Simulation summary

Task: estimate the r²SCAN result for V3CP (Pnma, No. 62).
Answer: shear modulus 112.8 GPa and Young's modulus 292 GPa

Task: estimate the r2SCAN+rVV10 result for FeCN2 (P63/mmc).
Answer: density 3.96 g/cm³ and cohesive energy 5.55 eV/atom

Task: estimate the r²SCAN result for a CoPd5Si2(1-10) slab (P-1, No. 2).
Answer: work function 4.96 eV

Q: What does r2SCANh give for NaTmZnWO6 (P21)?
A: The energy of formation is -2.64 eV/atom.

Q: What does r²SCAN give for LiTa6O6 (P4/mmm, No. 123)?
A: The net moment is 0.00 μB/atom.

Task: estimate the r²SCAN result for CaAgTe2 (C2/m, No. 12).
Answer: density 5.29 g/cm³, energy above competing phases 96 meV/atom and cohesive energy 3.28 eV/atom

Task: estimate the r²SCAN result for Ba2V2Se5 (P-1, No. 2).
Answer: volume 27.9 Å³/atom

Q: What does r²SCAN give for HfGe3 (Cmcm)?
A: The density is 8.46 g/cm³, the energy above competing phases is 153 meV/atom, the cohesive energy is 4.71 eV/atom and the states at Fermi level is 0.33 per eV per atom.

Q: What does r²SCAN give for Zr2Ge3 (C222_1, No. 20)?
A: The energy of formation is -0.67 eV/atom.

Task: estimate the r²SCAN result for Ni5Mn4Al6Ge3O24 (Cm, No. 8).
Answer: density 5.04 g/cm³, energy above competing phases 40 meV/atom and cohesive energy 5.49 eV/atom

Task: estimate the r2SCAN+rVV10 result for K2MoO3(O2) (P1, No. 1) (no spin).
Answer: density 3.30 g/cm³ and cohesive energy 4.66 eV/atom

Q: What does HSE06+D3 give for RhVS4 (P41)?
A: The energy of formation is -0.78 eV/atom.

Q: What does r2SCAN+rVV10 give for InGaSb4 (C2/m, No. 12)?
A: The volume is 31.0 Å³/atom.

Q: What does r²SCAN give for MoMn2 (P6_3/mmc, No. 194)?
A: The net moment is 0.00 μB/atom.

Q: What does r2SCAN+rVV10 give for a K2CuBi(100) slab (Cmcm, No. 63)?
A: The ionization energy is 1.94 eV.

In experiments on ZrO2 (P21/c), the volume is 11.70 Å³/atom (diffraction).
Q: What does r2SCAN+U give for rutile-type zirconium dioxide?
A: The volume is 12.9 Å³/atom.